## ZnSnS2 (space group P4mm)
rev-vdW-DF2 results
energy of formation: -0.40 eV per atom

## Ni6TaGeSi (space group P-6)
PBEsol results
energy of formation: -0.30 eV per atom

## NbSe8TaW2 (space group Pmm2)
SCAN results
remark: doubtful: it includes the strain energy of another functional's geometry
energy of formation: -0.68 eV per atom

## Co3Ga9Gd2 (space group Cmcm)
PBE+U results
energy of formation: -0.46 eV per atom

## Pb2Y (space group P6/mmm)
PBEsol results
energy of formation: -0.26 eV per atom
observed: Pb2Y (phase not stated): formation enthalpy = -111.7 kJ/mol, or -0.3859 eV/atom (direct isoperibol calorimetry)

## BaSrHf2O6 (space group Fm-3m)
WC results
energy of formation: -3.40 eV per atom

## Cd3P2 (space group Ia-3)
PBE+D3(BJ) results
remark: doubtful: it includes the strain energy of another functional's geometry
energy of formation: 0.01 eV per atom
observed: Cd3P2 (P42/nmc): formation enthalpy = -24 kcal/mol

## S8Sn3Ti (space group Pm)
r2SCAN results
remark: doubtful: it includes the strain energy of another functional's geometry
energy of formation: -0.70 eV per atom

## Hf2Mo2N3 (space group R3m)
r2SCAN results
remark: doubtful: it includes the strain energy of another functional's geometry
energy of formation: -0.64 eV per atom

## Dy2Co3Cu9Si7 (space group P-6)
PBE results
energy of formation: -0.34 eV per atom

## Al4As3P (space group Pmm2)
PBEsol results
energy of formation: -0.47 eV per atom

## W4As3Te2I3 (space group Pm)
optB86b-vdW results
remark: doubtful: it includes the strain energy of another functional's geometry
energy of formation: 0.09 eV per atom

## Bi2Ge2Te5 (space group Cm)
PBE results
remark: doubtful: it includes the strain energy of another functional's geometry
energy of formation: -0.10 eV per atom
observed: Bi2Ge2Te5 (P-3m1): formation enthalpy = -210 kJ/mol (powder, 298 K, EMF of concentration cells)

## O2Ti (space group Pnma)
SevenNet-l3i5 (machine-learned potential) results
energy of formation: -3.04 eV per atom
observed: O2Ti (O2Ti type): formation enthalpy = -945 kJ/mol

## rock-salt ZnO (space group Fm-3m)
PBEsol results
energy of formation: -1.36 eV per atom
observed: ZnO (zincite, P63mc): formation enthalpy = -348.28 kJ/mol (298 K)

## GeSeSnTe (space group P4mm)
PBEsol results
energy of formation: -0.25 eV per atom

## LiPPb (space group P42/mmc)
r2SCAN results
energy of formation: -0.20 eV per atom

## BeCdSeTe (space group P3m1)
PBEsol results
remark: doubtful: it includes the strain energy of another functional's geometry
energy of formation: -0.45 eV per atom

## Ge5Nb2Ta8 (space group C2/m)
SevenNet-0 (machine-learned potential) results
energy of formation: -0.14 eV per atom

## AuO2 (space group Cmcm)
vdW-DF results
energy of formation: 0.20 eV per atom

## CaGe2Sc2 (space group P4mm)
PBE results
energy of formation: -0.42 eV per atom

## TiSiO4 (space group F-43m)
MACE-MPA-0+D3(BJ) (machine-learned potential) results
energy of formation: -2.98 eV per atom

## MoSSe, sheet
LDA results
remark: doubtful: it includes the strain energy of another functional's geometry
energy of formation: -0.87 eV per atom

## VMoN2 (space group P-6m2)
PBEsol results
energy of formation: -0.82 eV per atom